DFT results

As measured, AlSb (F-43m) has a highest zone-centre phonon of 319 cm⁻¹ (infrared reststrahlen reflectivity). PBE gives tetragonal aluminium antimonide (P4/mmm) (remark: without LO-TO splitting) a top optical phonon of 158 cm-1. PBEsol predicts that hexagonal MgMn6Sn6 (P6/mmm) has a net moment of 1.02 μB/atom. MACE-MPA-0 (machine-learned potential) predicts that tetragonal HfSiS (P4/nmm) (remark: without LO-TO splitting) has a top optical phonon of 301 cm-1. r2SCAN+D3(BJ) predicts that monoclinic bismuth(I) chloride (C2/m) (remark: without LO-TO splitting) has a top optical phonon of 227 cm-1. PBE+U gives orthorhombic LiSr2Mn3O6 (Fmmm) a net moment of 0.83 μB/atom. PBEsol predicts that trigonal ordered CuIn0.5Al0.5O2 (P-3m1) (-1.6% biaxial strain in the (0001) plane) (remark: doubtful) has a hole mass (harmonic mean over directions) of 3.362 m_e. PBEsol gives monoclinic Ti7CoSi8 (Pm) a density of 4.553 g/cm³, a mean distance to the nearest neighbour of 2.450 Å, a lattice constant a of 6.317 Å, a lattice constant b of 3.637 Å, a lattice constant c of 9.823 Å and a β of the conventional cell of 91.24 °. SCAN gives trigonal NbMo3N4 (P-3m1) (remark: doubtful: it includes the strain energy of another functional's geometry) an energy relative to the P-6m2 order with 12% unlike pairs of -1.576 meV/atom. PBE gives orthorhombic Ca2OBr2 (Cmmm) an energy of formation of -2.25 eV/atom. PBEsol predicts that orthorhombic ordered Hf0.5Zr0.5O2 (Pmmn) (-0.8% uniaxial strain along [100]) has a mean electron mass of 0.90 m_e. PBEsol predicts that tetragonal HfNbO4 (P-4m2) (remark: doubtful: it includes the strain energy of another functional's geometry) has an energy of formation of -3.16 eV/atom. PET-OMat-S (machine-learned potential) gives cubic Sn2Cu (Fm-3m) a bulk modulus of 66 GPa. PET-OMat-S (machine-learned potential) predicts that TiCrN (Cmmm) has a lowest optical phonon at the zone centre (negative if imaginary) of 99.35 cm⁻¹. EAM (force field) gives trigonal ordered W0.5Mo0.5Al5 (P312) a volume of 17.0 Å³/atom. Experiment gives GaAs (F-43m) a Knoop hardness of 750 kgf/mm² (cubic, 298 K), a longitudinal speed of sound of 5.12 km/s, a transverse speed of sound of 3.35 km/s (300 K) and a Debye temperature of 344 K (zincblende, 300 K). bond-order (force field) gives zincblende gallium monoarsenide (F-43m) a Vickers hardness (empirical estimate) of 6.167 GPa, a longitudinal speed of sound in a polycrystal of 4.953 km/s, a transverse speed of sound in a polycrystal of 2.779 km/s and an elastic Debye temperature of 325.1 K. WC predicts that TaWO4 (Cmmm) (+2% biaxial strain in the (001) plane, other dimensions held) has a density of states within about 0.2 eV of the Fermi level of 0.451 states/eV per atom.